Simulation summary

With DFT (PBE), we obtain for zirconium(IV) silicate (R$\bar{3}$m) (under 2 GPa pressure) an average volume per atom of 22.4 Å3/atom. Experimentally, ZrSiO4 (I41/amd) at ambient pressure has a volume of 10.90 Å³/atom (diffraction).
With revTPSS, we obtain for GaIn$_{2}$ScN$_{4}$ (Cm) (under 2.5 GPa pressure) an average volume per atom of 14.2 Å3/atom.